{"compound": "trigonal InGa₅Sb₅As", "space_group": "P3m1", "method": "B3LYP", "calculated smallest direct gap [eV]": 0.489}
{"compound": "tetragonal Zr₂Ag₃", "space_group": "I4/mmm", "method": "PBEsol", "lowest Γ-point phonon frequency excluding acoustic modes (imaginary reported as negative) [cm⁻¹]": 87.75}
{"compound": "Sc2ZrTiIn2", "space_group": "P-3m1", "method": "HISS", "total magnetic moment per atom [μ_B/atom]": 0.64}
{"compound": "orthorhombic ScGe (scandium monogermanide)", "space_group": "Cmcm", "system": "ε_biax = +1.6% in the (001) plane", "method": "r²SCAN-L", "volume [Å^3/atom]": 19.4}
{"compound": "LaInF6", "space_group": "R-3", "method": "r²SCAN0", "calculated E_g [eV]": 9.41}
{"compound": "rhombohedral Cd₃ZnSeTe₃", "space_group": "R3m", "system": "ε_biax = -1.5% in the (101̄0) plane", "method": "PBEsol", "energy difference ΔE with respect to the unstrained lattice [meV/atom]": 3.119, "mean biaxial stress (tension positive) [GPa]": -1.081}
{"compound": "trigonal ZrMoS₃Te", "space_group": "P3m1", "method": "MS2", "remark": "doubtful: it includes the strain energy of another functional's geometry", "heat of formation [eV atom⁻¹]": -0.89}
{"compound": "cubic Rb₂CaZnF₆", "space_group": "Fm3̄m", "method": "PBEsol", "bulk modulus [GPa]": 65}
{"compound": "rhombohedral Pd₂CuSn₄", "space_group": "R3̄m", "system": "[0001], [11̄00] shear strain component = +3.6%", "method": "WC", "density of states within about 0.2 eV of the Fermi energy [states/eV per atom]": 0.375, "energy difference ΔE with respect to the unstrained lattice [meV/atom]": 3.308, "stress in shear [GPa]": 1.406}
{"compound": "trigonal RbLiTeI₆", "space_group": "P312", "method": "WC", "volume [Å^3/atom]": 45.0}
{"compound": "monoclinic InSbTe₂", "space_group": "C2/m", "method": "r2SCAN", "volume [Å^3/atom]": 32.1}
{"compound": "CaAl2Si2-type BaCd2As2", "space_group": "P-3m1", "system": "at 2 GPa", "method": "LAK", "calculated E_g [eV]": 0.99, "expt.": "BaCd2As2 (P-3m1) at ambient pressure: band gap 0.73 eV (powder, photoluminescence)"}
{"compound": "MgCu2SiS4", "space_group": "Pmn21", "system": "+1% biaxial strain in the (001) plane", "method": "WC", "calculated E_g [eV]": 1.63, "expt.": "unstrained MgCu2SiS4 (Pmn21): optical gap 3.2 eV (at an unstated temperature, by diffuse reflectance)"}
{"compound": "trigonal InGa₅Sb₆", "space_group": "P3m1", "method": "r2SCAN", "volume [Å^3/atom]": 29.9}
{"compound": "CaLa2Hg3", "space_group": "P4/mmm", "method": "BEEF-vdW", "density of states within about 0.2 eV of the Fermi energy [states/eV per atom]": 1.049}
{"compound": "tetragonal TiHfIr₂", "space_group": "P4/mmm", "method": "PBEsol", "heat of formation [eV atom⁻¹]": -0.87}
{"compound": "Ga2AsN", "space_group": "Cm", "method": "r2SCAN", "mean separation ⟨d⟩ between nitrogen and its 4 closest neighbors [angstrom]": 2.007, "mean separation ⟨d⟩ between arsenic and its 4 closest neighbors [angstrom]": 2.419}
{"compound": "tetragonal Mg₄NiZn₃", "space_group": "P4/mmm", "method": "BEEF-vdW", "density of states within about 0.2 eV of the Fermi energy [states/eV per atom]": 0.367}
{"compound": "rhombohedral Ba₂ZnGe", "space_group": "R3m", "method": "HSE12", "volume [Å^3/atom]": 38.7}
{"compound": "HfNbC2", "space_group": "Pmmn", "method": "PET-OMAD-S (machine-learned potential)", "lowest Γ-point phonon frequency excluding acoustic modes (imaginary reported as negative) [cm⁻¹]": 126.5}
{"compound": "orthorhombic K₂NaLiSSe", "space_group": "Pmm2", "system": "ε_biax = -0.5% in the (100) plane", "method": "vdW-DF-C09", "calculated E_g [eV]": 2.60}
{"compound": "rhombohedral MgRh₅", "space_group": "R32", "system": "ε_biax = +1.2% in the (0001) plane", "method": "WC", "density of states within about 0.2 eV of the Fermi energy [states/eV per atom]": 1.465}
{"compound": "tetragonal Zn₂PS₄", "space_group": "I4̄2m", "method": "WC", "density of states within about 0.2 eV of the Fermi energy [states/eV per atom]": 0.385}
{"compound": "tetragonal K₂CdSiTe₄", "space_group": "I4̄2m", "system": "[110], [001] shear strain component = +1.2%", "method": "DD-r²SCANH", "calculated E_g [eV]": 2.28}